crystal	space group	experimental value	functional	volume [Å³ per atom]
geikielite (magnesium metatitanate)	R-3	volume = 10.26 Å³/atom (diffraction)	PBE	10.5